At the PBE+D3(BJ) level, Ga4SeS3 (space group P3m1) (-1.6% biaxial strain in the (0001) plane) shows a theoretical band gap of 1.55 eV.
According to SevenNet-0 (machine-learned potential), strontium titanium lead oxide (Sr2TiPbO6) (space group #123) (remark: without LO-TO splitting) has a highest optical phonon frequency at Γ of 723 cm-1.
According to PBE+D3, GaAl4BN6 (space group #8) has a mh* (harmonic average over directions) of 0.789 m_0.
As measured, PbHfO3 (Pbam) has a volume of 14.10 Å³/atom (100 K, diffraction). At the r2SCAN meta-GGA level, cubic PbHfO3 (space group Pm-3m) (started as Pmmm) shows a volume per atom of 14.1 Å^3/atom.
Measurements on Si3N4 (amorphous) find an electron mass of 0.5 m_e (film, approximate value). At the GFN1-xTB (tight binding) level, beta-Si3N4 (space group #176) (ε_biax = -1.5% in the (0001) plane) shows an electron band mass of 1.35 m_0.
According to DFT (PBE), Mg2AsBr (space group #160) (at p = 2 GPa) (remark: without LO-TO splitting) has a highest optical phonon frequency at Γ of 342 cm-1.
According to r2SCAN+rVV10, tin platinum telluride (SnPtTe4) (space group #164) (remark: doubtful: it includes the strain energy of another functional's geometry) has a formation energy from the elements of -0.29 eV per atom.
At the DFT (PBEsol) level, Zr3Al3C5 (space group P63/mmc) shows a formation energy from the elements of -0.60 eV per atom.
At the vdW-DF level, sodium scandium oxide (NaScO2) (space group #141) shows an electron band mass of 0.88 m_0.
At the DFT (PBE) level, RuPtGeSi (space group #4) (ε_biax = +3% in the (010) plane) shows a cell parameter a of 5.011 Å, a unit-cell parameter b of 4.674 Å, a c-axis lattice parameter of 5.038 Å, a ρ of 11.17 g cm⁻³, a mean nearest-neighbour distance of 2.503 Å and a longest Ge bond length in the first coordination shell of 3.226 Å.
At the DFT-LDA level, lithium rhodium mercury silicide (Li4Rh2HgSi) (space group #160) shows a formation energy from the elements of -0.45 eV per atom.
According to SevenNet-0+D3(BJ) (machine-learned potential), Al2PAs (space group R3m) has an elastic tensor component C44 of 27.60 GPa, a νH of 0.334, a hardness (Vickers, empirical estimate) of 4.915 GPa, a longitudinal wave velocity of the polycrystalline aggregate of 6.504 km/s, a vt (polycrystal) of 3.246 km/s and a Debye temperature ΘD from the average sound velocity of 390.0 K.
According to DFT-LDA, Co2Ni2SnGe (space group P3m1) (at 5 GPa) has a DOS within ~0.2 eV of EF of 0.852 states/eV per atom.
According to DFT (PBEsol), W2MoGe2Si4 (space group #8) has a volume per atom of 13.8 Å^3/atom.
At the DFT-LDA level, FeCoPtNi (space group Pmmm) (+2% uniaxial strain along [010]) shows a DOS within ~0.2 eV of EF of 0.741 states/eV per atom, a mean carrier speed at the Fermi energy of 3.424 10⁵ m/s, a spin polarisation in the vicinity of the Fermi level of -34.69 %, a largest single-site spin moment (m_max) of 2.822 Bohr magnetons, an elastic strain energy of 2.343 meV/atom and an applied uniaxial stress (σ > 0 for tension) of 3.557 GPa.
At the MACE-MPA-0 (machine-learned potential) level, BaCaTi2O6 (space group P4/mmm) (at 12 GPa) shows a volume per atom of 11.7 Å^3/atom.
At the Stillinger-Weber (force field) level, mercury cadmium zinc sulfide (HgCd2Zn2S5) (space group #160) (ε_biax = +3% in the (0001) plane) shows an elastic strain energy of 17.92 meV/atom and a ⟨σ∥⟩ (tension positive) of 4.093 GPa.
At the DFT (PBE) level, GeSe2 (space group #180) shows a volume per atom of 36.2 Å^3/atom.
According to PBE+SOC, lutetium fluoride (LuF3) (space group #164) (at p = 4 GPa) has a theoretical minimum direct band gap of 6.614 eV.
According to r2SCAN meta-GGA, lead tin zinc sulfide (Pb3Sn2ZnS6) (space group #99) has an electron band mass of 0.33 m_0.
Experimentally, Ga4GeO8 (C2/m) has a = 12.169, b = 3.005, c = 9.414 Å (diffraction, on the paper's own axes). According to DFT (PBEsol), α-Ga4GeO8 (space group C2/m) has a cell parameter a of 12.24 Å, a unit-cell parameter b of 3.016 Å, a c-axis lattice parameter of 9.413 Å, a ρ of 5.594 g cm⁻³, a mean nearest-neighbour distance of 1.856 Å and a lattice parameter β (conventional cell) of 125.0 degrees.
According to r2SCAN meta-GGA, ordered Ge0.75Si0.25 (space group #164) has a theoretical band gap of 0.45 eV.
Experiment gives LaB6 (Pm-3m) at ambient pressure a highest zone-centre phonon of 1256 cm⁻¹ (single crystal, A1g mode, highest of the Raman-active modes, Raman scattering). According to MACE-MPA-0 (machine-learned potential), lanthanum boride (LaB6) (space group #221) (at p = 2 GPa) (remark: without LO-TO splitting) has a highest optical phonon frequency at Γ of 1263 cm-1.
According to DFT (PBE), the Fe-Co-Cu compound Fe2Co3Cu3 (space group #99) has a net magnetic moment μ of 1.27 μB/atom.
At the PBE0@PBE level, GeSi5 (space group #8) (ε_biax = +1.2% in the (001) plane) shows a theoretical band gap of 1.56 eV.
At the optB86b-vdW level, Al3P2As (space group Cm) shows a mh* (harmonic average over directions) of 0.315 m_0.
At the LAK level, calcium lead titanium oxide (CaPbTi2O6) (space group #25) (remark: doubtful: it includes the strain energy of another functional's geometry) shows a formation energy from the elements of -3.07 eV per atom.
At the PBE+D3(BJ) level, ScSb3Se3Te3 (space group #160) (remark: doubtful: the gap is so narrow that the bands may be crossed or inverted) shows a theoretical band gap of 0.12 eV.
At the DFT (PBE) level, BiSbSe3 (space group #62) (remark: doubtful: it includes the strain energy of another functional's geometry) shows a formation energy from the elements of -0.29 eV per atom.
At the SevenNet-0 (machine-learned potential) level, RuVO4 (space group Cmmm) (remark: doubtful: it relaxed to a cell whose proportions differ from the given one's by over 8%) shows a VRH shear modulus G of 66.54 GPa and a VRH-averaged elastic modulus E of 181.9 GPa.
According to MACE-MPA-0 (machine-learned potential), platinum palladium nickel germanide (PtPdNi2Ge4) (space group #6) (ε_biax = +1.2% in the (001) plane) has an elastic strain energy of 2.193 meV/atom and a ⟨σ∥⟩ (tension positive) of 1.890 GPa.
At the GW (G0W0@PBE) level, HfSnSSe3 (space group #156) (ε_biax = -1.5% in the (0001) plane) shows a theoretical band gap of 0.81 eV.